As measured, CaS (Fm-3m) at ambient pressure has a band gap of 4.4 eV. GW (G0W0 from PBE) gives rocksalt CaS (Fm-3m) (at 0.5 GPa) a calculated E_g of 4.20 eV.

LDA predicts that LiS2Zr (R3m) has a formation energy of -1.85 eV/atom.

In the lab, BiClO (P4/nmm) at ambient pressure shows a smallest direct gap of 3.5 eV (298 K, optical absorption). GW (G0W0 from PBEsol) predicts that tetragonal BiClO (at 6 GPa) has a calculated minimum direct band gap of 3.797 eV.

PBE gives AsBInSb (R3m) (remark: doubtful) a C44 of 32.75 GPa, a VRH Poisson's ratio of 0.262, a Vickers hardness predicted by an empirical model of 5.252 GPa, a polycrystalline longitudinal sound velocity of 4.383 km/s, a transverse elastic wave velocity in the polycrystal of 2.488 km/s and an elastic Debye temperature θ_D of 286.2 K.

When Nb (Im-3m) is measured, the volume is 17.98 Å³/atom (diffraction). PBEsol gives Nb (Fm-3m) a V/N of 18.1 Å3/atom.

PBE predicts that CN7Ta4Ti4 (Amm2) has a near-Fermi-level density of states (DOS, window half-width ≈ 0.4 eV) of 0.402 states/eV per atom.

PBEsol predicts that AuB2C2Li (P-3m1) has a near-Fermi-level density of states (DOS, window half-width ≈ 0.2 eV) of 0.267 states/eV per atom.

rigid-ion Morse (force field) predicts that O6SnSr2Zr (Fm-3m) (remark: doubtful) has a relative total energy (Pmm2 phase taken as zero) of -3.79 meV/atom.